[r2SCAN+rVV10] rhombohedral CoSe (cobalt(II) selenide) (#166), isolated sheet, N = 4 layers: mean nearest-neighbour distance = 2.263 Å, distance between the outermost atomic planes = 21.57 Å, average layer spacing d_avg = 6.172 Å
[PET-OMat-S (machine-learned potential)] La2Pd4AgSi3 (P-4m2), Cu substituting for Pd (site 2 of 3), 1 in 16: substitution energy = 0.97 eV
[DFT (PBEsol)] trigonal Mg₃Y₃RhAgCu (#143): electronic DOS in a window of about ±0.4 eV centered on the Fermi energy = 0.760 states/eV per atom
[optB88-vdW] hcp elemental silver (#194), Sn on a lattice site (Sn_Ag), 1 out of 36 (remark: doubtful: it includes the strain energy of another functional's geometry): substitution energy = -0.27 eV
[EAM (force field)] Pd4Au3 (Immm): atomic volume = 15.7 Å³ per atom
[DFT (r2SCAN)] monoclinic LiP (lithium monophosphide) (#14): cell length a = 5.600 Å, lattice parameter b = 4.948 Å, c-axis lattice parameter = 10.24 Å [lab value: a = 5.582, b = 4.94, c = 10.255 Å (on the paper's own axes)]
[PET-OMAD-S (machine-learned potential)] Pt12AgZn3 (P4/mmm), neutral Zn-on-Pt antisite (site 2 of 5), 32-atom cell, from the pure elements: formation enthalpy = -0.68 eV
[DFT (PBEsol)] tetragonal CrIr intermetallic (#123), (101) facet, 4.3 Å thick: electronic DOS in a window of about ±0.2 eV centered on the Fermi energy = 1.003 states/eV per atom
[DFT (r2SCAN)] ZrFe5Ga7 (C2), neutral Ga vacancy (next to 4 Fe and 6 Ga), 26-atom cell: mean radial shift ⟨Δr⟩ of the defect's first neighbours (negative if inward) = -0.110 Å, maximum host-atom displacement Δr_max = 0.265 Å
[hybrid DFT (HSE06)] Hf2NiSi2 (C2/m), (010) surface, 5.8 Å film (remark: doubtful: it includes the strain energy of another functional's geometry): surface energy per unit area = 2.58 J m-2
[r2SCAN+D3(BJ)] ZrS3 (P21/m): cell length a = 5.135 Å, lattice parameter b = 3.632 Å, c-axis lattice parameter = 8.983 Å, density = 3.744 g cm⁻³, mean nearest-neighbour distance = 2.332 Å, lattice angle β of the conventional cell = 97.27 degrees [lab value: a = 5.111, b = 3.618, c = 8.973 Å (powder XRD at room temperature, on the paper's own axes), density = 3.66 g/cm³ (monoclinic, 298 K)]
[SG4] monoclinic lanthanum platinum boride (LaPt₃B) (#6), neutral B-on-Pt antisite (B_Pt) (12-fold site), cell size N_atoms = 30: electronic DOS in a window of about ±0.4 eV centered on the Fermi energy = 0.311 states/eV per atom
[hybrid DFT (HSE06)] σ-nickel diphosphate, neutral vacant Ni site (Va_Ni), cell size N_atoms = 44 (remark: not the ground state): calculated HOMO-LUMO gap = 0.478 eV, total spin moment per cell = 16 Bohr magnetons, largest on-site spin moment = 2.171 Bohr magnetons
[hybrid DFT (HSE06)] monoclinic Y₆AsN₂S₂ (#12), substitutional Sc on the Y site (Sc_Y) (site 1 of 2), 1 out of 24: electronic DOS in a window of about ±0.4 eV centered on the Fermi energy = 0.321 states/eV per atom
[hybrid DFT (HSE06)] Ti3Cu2Al (P4/mmm), neutral Al vacancy, 24-atom cell: electronic DOS in a window of about ±0.4 eV centered on the Fermi energy = 0.870 states/eV per atom
[r2SCAN+D3(BJ)] montroydite (mercury oxide), substitutional Bi on the Hg site (Bi_Hg), 12.5% Bi-doped (remark: doubtful): calculated widest gap in the density of states around EF = 1.118 eV [lab value: undoped HgO (Pnma): band gap = 2.21 eV (300 K)]
[hybrid DFT (HSE06)] hexagonal Zr₄SiC₂P (112̄0) surface (#187), 8.4 Å thick: electronic DOS in a window of about ±0.2 eV centered on the Fermi energy = 0.242 states/eV per atom
[GAM] orthorhombic ordered Mg₀.₂Cd₀.₄Hg₀.₄S (#44), neutral vacant Hg site (Va_Hg) (site 2 of 2), vs. pure elements, 30 atoms/cell (remark: doubtful: it includes the strain energy of another functional's geometry): formation enthalpy = 2.46 eV
[HSEsol] tetragonal RhPt₂Zn intermetallic (#139): calculated bandgap = 0.00 eV
[DFT (PBEsol)] cubic TiTaWAl intermetallic (#216), (110) facet, 9.0 Å thick: calculated bandgap = 0.00 eV
[hybrid DFT (HSE06)] ThAu₂In intermetallic, slab cut parallel to the (110) plane, ~12 Å thick, outermost Au replaced by Hg: calculated bandgap = 0.00 eV
[vdW-DF3-opt2] rhombohedral La₈As₃PS₄ (#166), neutral H in an interstitial position (Hᵢ), vs. pure elements, 32 atoms/cell (remark: doubtful: it includes the strain energy of another functional's geometry): formation enthalpy = 0.14 eV
[DFT (r2SCAN)] tetragonal scandium titanium tin nitride (Sc₂TiSnN) (#123), substitutional In on the Sc site (In_Sc), 1 out of 12: substitution energy = 3.55 eV
[DFT (PBEsol)] rhombohedral Sc₂NO (#166), substitutional W on the Sc site (W_Sc), 1 out of 26: electronic DOS in a window of about ±0.4 eV centered on the Fermi energy = 0.259 states/eV per atom